Computed values

| Formula | Symmetry | System | Method | Result | experiment |
|---|---|---|---|---|---|
| Al2 Ga2 Ge1 O8 | C2/m | +0.5% uniaxial strain parallel to [010] | r2SCAN+rVV10 | CBM effective mass 0.35 mₑ | - |
| Ge | Cmcm | - | Tersoff (force field) | bulk modulus 63 GPa | Ge (diamond, Fd-3m): bulk modulus 77.2 GPa (298 K) |
| Al1 N1 O4 | I4̄ | - | PBE | mass density 2.561 g/cm³; average nearest-neighbor distance 1.451 Å; unit cell dimension a 4.576 Å; unit cell dimension c 6.501 Å; average distance from the N site to its 4 nearest neighbors 1.383 Å | - |
| Mg8 Ni3 Pt3 Si2 | R32 | - | PBE | volume per atom 15.4 Å3/atom | - |
| K4 O6 Sb1 Ta1 | P3 | -3% uniaxial strain parallel to [0001] | SevenNet-l3i5+D3(BJ) (machine-learned potential) | lowest Γ-point phonon frequency excluding acoustic modes (imaginary reported as negative) 69.67 cm⁻¹ | - |
| S4 Sn1 Zr1 | - | two-dimensional crystal | PBE | ionization potential (IP) 6.47 eV | - |
| ε-Ti₂N | - | under an applied pressure of 4 GPa | PET-MAD-S 1.6 (machine-learned potential) | volume per atom 12.1 Å3/atom | Ti2N (P42/mnm) at ambient pressure: volume 12.37 Å³/atom (diffraction) |
| Cu1 Gd2 O4 | I4/mmm | - | PBE | total magnetic moment per atom 2.00 μ_B/atom | - |
| zinc-blende CdTe | F-43m | -3% biaxial strain in the (001) plane | SevenNet-0 (machine-learned potential) | strain energy E_s 6.304 meV per atom; average in-plane stress (tensile positive) -0.902 GPa | - |
| F4 Mg1 Zn1 | I4₁/amd | - | PBE | formation energy from the elements -2.77 eV per atom | - |
| RuBr3 | P63/mcm | -2.4% biaxial strain in the (0001) plane | PBE+D3(BJ) | volume per atom 24.9 Å3/atom | unstrained RuBr3 (P63/mcm): volume 26.69 Å³/atom (293 K, diffraction) |
| P2 S6 Ti1 V1 | - | two-dimensional crystal, -0.8% equibiaxial in-plane strain | PET-OMat-S (machine-learned potential) | strain energy E_s 1.046 meV per atom; average in-plane stress σ_2D (+ tensile, − compressive) -0.707 N/m | - |
| In1 Mg10 Pb1 | P6̄2m | - | PET-OMat-S (machine-learned potential) | lowest Γ-point phonon frequency excluding acoustic modes (imaginary reported as negative) 43.42 cm⁻¹ | - |
| Mo1 O6 V3 | R3 | - | LDA | average DOS within approximately ±0.2 eV of the Fermi level 0.551 states/eV per atom; spin polarization near E_F 65.96 %; largest local spin magnetic moment μ_spin 1.011 Bohr magnetons | - |
| Ni1 Si1 V1 | F4̄3m | +4.5% (111) biaxial strain, out-of-plane dimension fixed | PBE | average DOS within approximately ±0.2 eV of the Fermi level 1.353 states/eV per atom; Fermi velocity averaged over the Fermi surface 1.238 10⁵ m/s; spin polarization near E_F 88.05 %; largest local spin magnetic moment μ_spin 0.875 Bohr magnetons | - |
| Ca2 Cl5 Hf2 Si1 | Immm | - | PBEsol | formation energy from the elements -1.57 eV per atom | - |
| antiperovskite Cr₃GaN | - | (001) biaxial strain, ε = -2.4% | SevenNet-0 (machine-learned potential) | lowest Γ-point phonon frequency excluding acoustic modes (imaginary reported as negative) 36.70 cm⁻¹ | - |
| Cu1 Nb1 O7 Se2 | Cmcm | - | HSE06 | calculated smallest direct gap 1.307 eV | - |
| Hf1 Si2 | P6₄22 | - | PET-OMat-S (machine-learned potential) | bulk modulus 131 GPa | - |
| Li1 Sc1 | P4/nmm | ordered P4/nmm structure with 17% unlike-atom pairs | LDA | average DOS within approximately ±0.2 eV of the Fermi level 1.222 states/eV per atom | - |
| Cr1 Ge1 Nb1 | P6̄2m | +1.5% uniaxial strain parallel to [0001] | PBEsol | average DOS within approximately ±0.2 eV of the Fermi level 0.589 states/eV per atom; strain energy E_s 1.593 meV per atom; uniaxial stress σ (positive in tension) 2.409 GPa | - |
| Hf1 O6 Pb2 Ti1 | Imm2 | - | PBEsol+U | CBM effective mass 0.33 mₑ | - |
| Ga3 In1 N3 Sb1 | Pmm2 | -0.8% uniaxial strain parallel to [100] | PBE+D3(BJ) | calculated VBM–CBM gap 0.00 eV | - |
| Mg5 S4 Se1 | Cm | - | r2SCAN | average distance from the Mg site to its 4 nearest neighbors 2.473 Å | - |